Simulation summary

ThUBiN (space group P4/nmm, No. 129) was studied in r²SCAN, where its volume equals 24.6 Å³ per atom. Within HSE, CsCuAl<sub>2</sub>S<sub>4</sub> (space group Pma2, No. 28) is found to have a volume of 27.0 Å³ per atom. TlSbTe<sub>2</sub> (space group R-3m, No. 166) was studied in r2SCAN+rVV10, where its volume equals 33.7 Å³ per atom. In experiments on LuPO4 (I41/amd), the volume is 11.44 Å³/atom (298 K, diffraction). Within GGA-PBE, zircon-type LuPO4 (space group I41/amd) is found to have a volume of 11.8 Å³ per atom. Bi2CoFeO6 (space group P1) was studied in r2SCAN+U, where its volume equals 12.1 Å³ per atom. BaSrMn<sub>2</sub>O<sub>6</sub> (space group P6<sub>3</sub>/mmc, No. 194) was studied in r2SCAN+U, where its volume equals 12.2 Å³ per atom. Sr<sub>3</sub>Fe<sub>2</sub>O<sub>5</sub>(OH)<sub>4</sub> (space group P1, No. 1) was studied in r2SCAN+rVV10, where its volume equals 9.9 Å³ per atom. TlHgF<sub>2</sub> (space group I4/mmm, No. 139) was studied in r2SCAN+rVV10, where its volume equals 18.9 Å³ per atom. Within r²SCAN, LiMgPdAs (space group P4/nmm, No. 129) (nonmagnetic calculation) is found to have a volume of 15.7 Å³ per atom. YPd<sub>5</sub>Au<sub>2</sub> (space group P4/mmm, No. 123) was studied in r²SCAN, where its volume equals 16.7 Å³ per atom. Ag<sub>3</sub>In(PO<sub>4</sub>)<sub>2</sub> (space group C2/m, No. 12) was studied in r²SCAN, where its volume equals 12.6 Å³ per atom. In the lab, KFeO2 (Pbca) shows a volume of 15.55 Å³/atom (diffraction). KFeO2 (space group Pna21) was studied in r2SCAN+U+rVV10, where its volume equals 15.7 Å³ per atom. Ag<sub>2</sub>CaZrO<sub>4</sub> (space group C2/m, No. 12) was studied in GGA-PBE, where its volume equals 15.9 Å³ per atom. When MoO2 (P21/c) is measured, the volume is 10.83 Å³/atom (diffraction). monoclinic MoO<sub>2</sub> (nonmagnetic calculation) was studied in r2SCAN+U+rVV10, where its volume equals 10.9 Å³ per atom. CsGdSe2 (space group R-3m) was studied in GGA-PBE, where its volume equals 33.8 Å³ per atom. Within r2SCAN+rVV10, ZrMnBe (space group Imma, No. 74) is found to have a volume of 15.0 Å³ per atom.